First-principles data

| compound | symmetry | case | method | remark | result | observed |
|---|---|---|---|---|---|---|
| VWC | Pmn2₁, orthorhombic | +1.6% strain applied along the [100] axis | RPBE | - | calculated E_gap 0.0 eV | - |
| Fe3PtPd2 | P4/mmm | - | PBEsol | - | net spin moment 1.7 μB/atom | - |
| ZnTa2O6 | P42/mnm | - | mBJ | - | calculated minimum direct band gap 4.160 eV | ZnTa2O6 (Pbcn): band gap = 4.36 eV |
| VW₂CN₂ | P3m1, trigonal | - | PBEsol | - | ΔE_f -0.6 eV/atom | - |
| HfZrS₄ | P2/m, monoclinic | +1% (100) biaxial strain | WC | doubtful | electron band mass 0.58 m0 | - |
| MgCdCl₄ | - | 2D form, +2% in-plane uniaxial strain perpendicular to the shortest lattice vector, other dimensions fixed | PBEsol | - | CBM depth below vacuum 3.7 eV | - |
| W₂Mo₂SeS₇ | Cm, monoclinic | +2% (100) biaxial strain | GFN1-xTB (tight binding) | - | volume per atom 18 Å3/atom | - |
| VZr | Pm3̄m, cubic | +1.2% strain applied along the [001] axis | PBE+rVV10L | - | volume per atom 19 Å3/atom | - |
| ScGaN₂ | R3̄m, rhombohedral | -0.75% strain applied along the [0001] axis | PBE | - | volume per atom 11 Å3/atom | - |
| 3C-silicon carbide | - | +1% (111) biaxial strain | LDA | - | calculated E_gap 1.3 eV | unstrained SiC (3C, F-43m): band gap = 2.36 eV (300 K) |
| HfSnS₄ | P3̄m1, trigonal | - | PBE+D3(BJ) | - | lowest zone-center optical phonon frequency (negative if imaginary) 24.20 cm⁻¹; mean high-frequency relative permittivity 8.254; static refractive index n(0) averaged over directions 2.873 | - |
| VMoSe4 | P-6m2 | - | r2SCAN+rVV10 | - | D(E) averaged from about 0.2 eV below to about 0.2 eV above E_F 0.088 states/eV per atom; spin polarization near the Fermi level -43.07 %; largest on-site spin moment 1.091 μB | - |
| Fe₂MnNi₂ | I4mm, tetragonal | - | PBEsol | doubtful | net spin moment 0.7 μB/atom | - |
| trirutile magnesium tantalate | - | - | PBEsol | - | calculated E_gap 2.9 eV | band gap = 4.28 eV (absorption edge in optical transmission) |
| Sb₄S₃Se₃ | - | 2D form, biaxial in-plane strain ε = +1% | PET-MAD-S 1.6+D3(BJ) (machine-learned potential) | - | ΔE vs. the undeformed cell 1.028 meV atom⁻¹; mean in-plane stress (σ_xx + σ_yy)/2 (negative in compression) 0.440 N/m | - |
| NbMoPt₂ | Pm, monoclinic | under biaxial strain of +2% in the (001) plane, other dimensions fixed | LAK | - | D(E) averaged from about 0.2 eV below to about 0.2 eV above E_F 0.820 states/eV per atom | - |
| Zn₈SnSiGe₂ | I4/mmm, tetragonal | - | PET-OMat-S (machine-learned potential) | without LO-TO splitting | highest optical phonon frequency at Γ 276 cm⁻¹ | - |
| K₂Sn₂AsSb | P3m1, trigonal | under uniaxial strain of +2% in the [11̄00] direction, other dimensions fixed | PBE | - | ΔE vs. the undeformed cell 1.889 meV atom⁻¹; applied uniaxial stress (σ > 0 for tension) 0.863 GPa | - |
| InGa5P3As3 | Cm | - | r²SCAN | - | hole effective mass m_h* harmonically averaged over directions 0.202 m0 | - |
| open-framework silicon (Si24) | - | - | r²SCAN | doubtful: it includes the strain energy of another functional's geometry | relative energy (diamond lattice taken as zero) 110.7 meV atom⁻¹ | - |
| Ni₇Al₂Pb₂ | P6̄m2, hexagonal | - | MACE-MPA-0 (machine-learned potential) | without LO-TO splitting | highest optical phonon frequency at Γ 308 cm⁻¹ | - |
| ZrSc₅N₆ | C2/m, monoclinic | keeping the ZrTi₅N₆ lattice | PBE | doubtful | D(E) averaged from about 0.4 eV below to about 0.4 eV above E_F 0.110 states/eV per atom | - |
| Pd₃Sb | I4̄, tetragonal | - | LDA | - | D(E) averaged from about 0.4 eV below to about 0.4 eV above E_F 0.387 states/eV per atom | - |
| YSc₂InN₄ | R3m, rhombohedral | under biaxial strain of +1.5% in the (0001) plane, other dimensions fixed | r²SCAN | - | electron band mass 0.46 m0 | - |